Calculated properties

At the DFT (PBEsol) level, InCuO in C2/c (remark: doubtful) shows a cell length b of 6.526 Å.
According to DFT (PBEsol), LiCuB$_2$C$_2$ in Imm2 (remark: doubtful) has a cell length b of 14.78 Å.
According to DFT (PBEsol), Ga in Cmce (under biaxial strain of +0.5% in the (100) plane) has a cell length b of 7.670 Å and a lattice parameter c of 4.499 Å. Measurements on Ga (Cmce) find a = 4.521, b = 7.662, c = 4.527 Å (293 K, on the paper's own axes).
At the DFT (PBEsol) level, Hg$_4$PbSiP$_4$ in Amm2 (P = 1 GPa) shows a cell length b of 3.198 Å, a volumetric mass density of 8.555 g/cm³, a mean nearest-neighbour distance of 2.466 Å, a min. P–1NN distance of 2.160 Å, a largest P–ligand distance in the first coordination shell of 2.160 Å and a volume strain ε$_V$ of -2.737 %.
According to DFT (PBEsol), SiO$_2$ in Pna2$_1$ (remark: doubtful) has a cell length b of 7.013 Å.
At the DFT (PBE) level, orthorhombic CaCl2 in Pnnm (-1.2% biaxial strain in the (010) plane) (remark: doubtful: the cell may not be fully relaxed) shows a cell length b of 6.604 Å, a volumetric mass density of 2.129 g/cm³, a mean nearest-neighbour distance of 2.749 Å, a min. Cl–1NN distance of 2.749 Å, a largest Cl–ligand distance in the first coordination shell of 2.773 Å and a strain along the (010) plane normal of 1.571 %. When CaCl2 (Pnnm) is measured, a = 6.261, b = 6.429, c = 4.167 Å (298 K, X-ray powder diffraction, on the paper's own axes). When unstrained CaCl2 (hydrophilite, Pnnm) is measured, the density is 2.15 g/cm³.
According to rev-vdW-DF2, AlB$_2$As$_3$ in Fmm2 (remark: doubtful) has a cell length b of 7.686 Å.
At the DFT (PBE) level, PbBi in C2/m (under biaxial strain of +0.8% in the (001) plane) shows a cell length b of 4.782 Å, a lattice parameter c of 7.315 Å, a volumetric mass density of 9.859 g/cm³, a mean nearest-neighbour distance of 3.194 Å, a min. Pb–1NN distance of 3.141 Å and a largest Pb–ligand distance in the first coordination shell of 3.433 Å.
At the DFT (PBEsol) level, CuInF4 in C2/m (-1.6% biaxial strain in the (001) plane) (remark: doubtful) shows a cell length b of 7.208 Å.
At the DFT (PBEsol) level, a 2D form of GeS (in-plane uniaxial ε = -1.2%, ⊥ shortest lattice translation) (remark: doubtful) shows a cell length b of 3.984 Å.
According to DFT (PBE), LiAgCu in Imma (remark: doubtful) has a cell length b of 5.546 Å.
At the r2SCAN+rVV10 level, Sn2Ge2SeTe3 in Pm (+1% biaxial strain in the (001) plane) shows a cell length b of 4.236 Å, a lattice parameter c of 11.81 Å, a volumetric mass density of 5.920 g/cm³, a mean nearest-neighbour distance of 2.728 Å, a min. Se–1NN distance of 2.511 Å and a largest Se–ligand distance in the first coordination shell of 2.802 Å.